{"formula": "Ba3In2Ge2", "sg": "Immm", "case": "(1 0 0) facet, 11.2 Å thick film", "xc": "PBEsol", "WF [eV]": 3.18}
{"formula": "Hf2CuGe", "sg": "P21/m", "case": "(010) surface, 3.7 Å film", "xc": "PBEsol", "N(E) within ~0.2 eV of E_F [states/eV per atom]": 1.193}
{"formula": "ordered Cd0.5Zn0.5O", "sg": "Cmc21", "case": "(0 1 0) facet, 12.6 Å thick film", "xc": "WC", "remark": "doubtful: the gap is so narrow that the bands may be crossed or inverted", "calculated E_gap [eV]": 0.08}
{"formula": "B-type scandium oxide", "case": "substitutional La on the Sc site (site 3 of 3), 1 out of 12", "xc": "r²SCAN", "unit cell dimension a [Å]": 13.32, "b-axis lattice constant [Å]": 3.249, "lattice constant c [Å]": 8.123, "average of the 6 shortest interatomic distances from the doping site [Å]": 2.383, "change in average atomic volume [%]": 4.415}
{"formula": "yttrium disilicate (Y2Si2O7)", "sg": "P43212", "xc": "PBEsol", "volume [Å³ per atom]": 12.1, "measured": "Y2Si2O7 (C2/m): volume 12.91 Å³/atom (100 K, diffraction)"}
{"formula": "ordered Hf0.5Ti0.5C", "sg": "P4/nmm", "case": "neutral Hf vacancy, calculated in a cell of 32 atoms", "xc": "PBEsol", "N(E) within ~0.4 eV of E_F [states/eV per atom]": 0.240}
{"formula": "Sr2PdIn2Sn4", "sg": "I4/mmm", "case": "(101) surface, 17.0 Å film", "xc": "PBEsol", "surface formation energy [J/m^2]": 0.60}
{"formula": "Cs4RbCuSb2", "sg": "R-3m", "xc": "mTASK", "calculated width of the largest electronic gap close to E_F [eV]": 2.442, "calculated electronic gap between occupied and empty levels [eV]": 2.442}